Simulation summary

Fe2TlS2 (I4/mmm, #139) by GGA-PBEsol -> electronic DOS in a window of about ±0.2 eV centered on the Fermi energy 0.296 states/eV per atom
L12 Fe3Pt (Pm-3m, #221), parallel (FM) spin order by r²SCAN -> electronic DOS in a window of about ±0.2 eV centered on the Fermi energy 0.932 states/eV per atom, average electron speed at the Fermi level 2.930 10⁵ m/s, spin polarization near the Fermi level -80.06 %, maximum spin magnetic moment on a single atom 3.052 μ_B [observed: Fe3Pt (Pm-3m): ordered moment 2.7 μB (for Fe)]
Ba2Pd3O5 (Cmmm, #65) by r²SCAN -> electronic DOS in a window of about ±0.2 eV centered on the Fermi energy 0.559 states/eV per atom
Sn4CSi3 (Amm2, #38) by HSE -> electronic DOS in a window of about ±0.2 eV centered on the Fermi energy 0.035 states/eV per atom
Pb7Bi2 (P-31m), -2.4% biaxial strain in the (0001) plane by MVS (remark: doubtful: the k-mesh, or the interpolation on it, may be too coarse) -> electronic DOS in a window of about ±0.2 eV centered on the Fermi energy 0.642 states/eV per atom
Cr8Al (I4/mmm) by r²SCAN -> electronic DOS in a window of about ±0.2 eV centered on the Fermi energy 0.685 states/eV per atom
MgIn2SnN4 (Pmm2) by WC -> electronic DOS in a window of about ±0.2 eV centered on the Fermi energy 0.050 states/eV per atom
BaCaPt (P4/nmm, #129) by r²SCAN (remark: doubtful) -> electronic DOS in a window of about ±0.2 eV centered on the Fermi energy 0.509 states/eV per atom